Q: What does PBE+D3(BJ) give for ordered MoS1.25Se0.75 in Pm, No. 6 (-1.6% biaxial strain parallel to (001))?
A: The hole mass (harmonic mean over directions) is 0.922 m_e, the energy relative to the unstrained cell is 8.022 meV/atom and the mean in-plane stress, positive in tension is -4.330 GPa.

Task: estimate the PBE result for Li5SbO5 in C2/m, No. 12.
Answer: calculated smallest direct gap 2.626 eV

Task: estimate the PET-OMat-S (machine-learned potential) result for NiRuSi2 in Pmn2_1, No. 31 (remark: without LO-TO splitting).
Answer: top optical phonon 469 cm⁻¹

Task: estimate the LDA result for ordered AlSe0.5S0.5 in P3m1, No. 156.
Answer: calculated band gap 1.15 eV

Task: estimate the EAM (force field) result for hcp Cu (at 9 GPa).
Answer: lowest optical phonon at the zone centre (negative if imaginary) 106.6 cm⁻¹

Task: estimate the PET-OMat-S (machine-learned potential) result for SnIn2CoAu4 in Pmm2, No. 25 (remark: without LO-TO splitting).
Answer: top optical phonon 158 cm⁻¹

Q: What does PBEsol give for perovskite LuLaO3 (+0.8% biaxial strain parallel to (010))?
A: The hole mass (harmonic mean over directions) is 1.062 m_e, the energy relative to the unstrained cell is 1.395 meV/atom and the mean in-plane stress, positive in tension is 2.100 GPa.

Task: estimate the r2SCAN result for MnP-type PdSi in Pnma, No. 62 (at 1.5 GPa).
Answer: density of states within about 0.2 eV of the Fermi level 0.222 states/eV per atom

Q: What does PBE give for ordered W0.5Mo0.5Al5 in P312, No. 149?
A: The volume is 15.4 Å³ per atom.

Q: What does r2SCAN give for TiHfZrSr3O9 in Amm2, No. 38 (+1.5% biaxial strain parallel to (100))?
A: The lattice constant a is 4.030 Å, the lattice constant b is 5.819 Å, the lattice constant c is 17.51 Å, the density is 5.861 g/cm³, the mean distance to the nearest neighbour is 2.141 Å and the shortest distance from Ti to its first shell of neighbours is 1.957 Å.

Task: estimate the LDA result for K3Sb in P63/mmc.
Answer: volume 39.5 Å³ per atom
Experimentally, it has a volume of 42.02 Å³/atom (diffraction).

Q: What does MS2 give for CoHfSi in F-43m, No. 216?
A: The net moment is 0.33 μB per atom.

Task: estimate the revPBE result for HfSr2SiO6 in P4/mmm, No. 123 (at 5 GPa).
Answer: calculated smallest direct gap 4.349 eV

Q: What does PBE+SOC give for ordered PtPdGe0.5Si0.5 in Pmmm, No. 47?
A: The density of states within about 0.2 eV of the Fermi level is 0.315 states/eV per atom.

Q: What does PET-OMat-S (machine-learned potential) give for Ba3SnTi2O9 in P4/mmm (-0.8% uniaxial strain along [001])?
A: The energy relative to the unstrained cell is 0.610 meV/atom and the uniaxial stress, positive in tension is -1.790 GPa.

Q: What does PBEsol give for ordered MgGe0.5Si0.5N2 in Pc, No. 7 (uniaxially strained by +1.6% along [100], zero transverse strain)?
A: The mean electron mass is 0.29 electron masses.